Ca$_4$Sb$_2$Se (No. 187), tin-on-antimony substitution (SnSb), 25% Sn doping by DFT (PBEsol) → lattice parameter a 5.011 angstrom, lattice constant c 10.95 angstrom, doped-site bond distance d$_{avg}$, averaged over the 3 nearest neighbours 3.067 angstrom, relative change in mean atomic volume 0.151 %
Au3In (Pmmn), (100) surface, 4.7 Å film by DFT (PBEsol) → DOS within ~0.2 eV of E$_F$ 0.376 states/eV per atom
GeSi2C2Sn (P3m1), Sb substituting for Ge, 1 in 9 by DFT (PBE) → DOS within ~0.4 eV of E$_F$ 0.145 states/eV per atom
La$_2$Ni$_2$In (100) (No. 127), 11.3 Å slab by r2SCAN meta-GGA → WF 2.58 eV
PbCdSeTe (11$\bar{2}$0) (No. 160), 4.3 Å slab by DFT (PBEsol) → calculated VBM–CBM gap 1.45 eV
rock-salt ZnO (Fm-3m), (001) surface, 4.3 Å film by DFT (PBE) → ionisation energy 5.17 eV [experiment: ZnO (P63mc): ionisation energy = 7.82 eV (photoemission threshold)]
InAsS$_4$ (No. 10), two-dimensional structure, layer count 1 by PBE+D3(BJ) → WF 6.09 eV
Ga2TeSe (R3m), sheet, 2 layers by SCAN → calculated smallest direct gap 1.141 eV [experiment: GaTe0.5Se0.5 (alloy, monoclinic, C2/m): band gap = 1.8 eV (nanostructure, photoluminescence)]
cubic Laves phase Au$_2$Bi, antimony-on-bismuth substitution (SbBi), substitution level 1/8 by DFT (PBEsol) (remark: doubtful) → DOS within ~0.4 eV of E$_F$ 0.222 states/eV per atom
ZnIn2GeO6 (R-3) by DFT (PBEsol) → calculated largest energy gap near the Fermi level 1.031 eV, calculated occupied-unoccupied gap 1.031 eV
hcp Y (P63/mmc) by DFT-LDA → mean atomic volume 30.1 A^3/atom [experiment: volume = 33.01 Å³/atom (diffraction)]
marcasite FeTe$_2$ (010), 6.2 Å slab by PW91 (remark: doubtful) → DOS within ~0.2 eV of E$_F$ 0.751 states/eV per atom